Simulation summary

Experiment gives SnO2 (tetragonal, P42/mnm) at ambient pressure a band gap of 3.6 eV. rutile SnO$_{2}$ [P4$_{2}$/mnm] (at 8 GPa) was studied in GW (G0W0 from PBE), where its calculated smallest direct gap equals 2.789 eV.

When GeO2 (rutile, P42/mnm) is measured, the band gap is 4.68 eV (10 K, optical absorption). Within PBEsol, GeO$_{2}$ [I4$_{1}$/amd] is found to have a calculated smallest direct gap of 2.925 eV.

In the lab, SiC (cubic, F-43m) shows a smallest direct gap of 6.0 eV (300 K). Within HSE06, SiC [P$\bar{6}$m2] is found to have a calculated smallest direct gap of 2.637 eV.

In the lab, unstrained LiI (Fm-3m) shows an optical gap of 5.94 eV (lowest exciton peak). Within revPBE, cubic LiI (-1% axial strain in the [001] direction) is found to have a calculated smallest direct gap of 4.651 eV.

In experiments on BP (F-43m), the smallest direct gap is 4.25 eV (film, photo- and electroreflectance). wurtzite BP was studied in PBE+D3, where its calculated smallest direct gap equals 2.738 eV.

When unstrained ZnO (zinc blende, F-43m) is measured, the band gap is 3.27 eV. B3 ZnO (+2.25% (001) biaxial strain) was studied in GW (G0W0 from PBE), where its calculated smallest direct gap equals 1.685 eV.

In experiments on unstrained BaS (NaCl structure, Fm-3m), the smallest direct gap is 3.94 eV (2 K, at X). Within PBE0, rock-salt BaS (+1.5% (111) biaxial strain) is found to have a calculated smallest direct gap of 4.143 eV.

In2PAs [P3m1] was studied in PBE+D4 (remark: doubtful: the gap is so narrow that the bands may be crossed or inverted), where its calculated smallest direct gap equals 0.020 eV.

Measurements on BN (hexagonal (layered), P63/mmc) find a smallest direct gap of 6.42 eV (film, 300 K, photocurrent excitation spectroscopy). BN [Fmm2] was studied in rev-vdW-DF2, where its calculated smallest direct gap equals 4.482 eV.

B$_{3}$N$_{2}$As [I$\bar{4}$m2] was studied in HSE06@PBE, where its calculated smallest direct gap equals 1.824 eV.

When BAs (F-43m) is measured, the smallest direct gap is 4.12 eV (zinc blende, 300 K, spectroscopic ellipsometry). Within PBE+D3(BJ), cubic BAs is found to have a calculated smallest direct gap of 3.325 eV.

rorisite (CaFCl) [P4/nmm] was studied in AM05, where its calculated smallest direct gap equals 5.588 eV.

Experiment gives unstrained SnS2 (CdI2 type (C6), P-3m1) a smallest direct gap of 2.88 eV (direct transition, optical absorption). 1T-SnS$_{2}$ (+1% (0001) biaxial strain) was studied in LDA, where its calculated smallest direct gap equals 1.325 eV.

As measured, InPS4 (I-4) has a band gap of 3.44 eV. InPS$_{4}$ [I$\bar{4}$] was studied in HSE06@PBE, where its calculated smallest direct gap equals 3.523 eV.

ScYGaN3 [P3m1] was studied in LDA, where its calculated smallest direct gap equals 1.657 eV.

Measurements on MgZnO2 (alloy, P63mc) find a band gap of 4.5 eV (film). MgZnO2 [R-3m] was studied in optB88-vdW, where its calculated smallest direct gap equals 3.112 eV.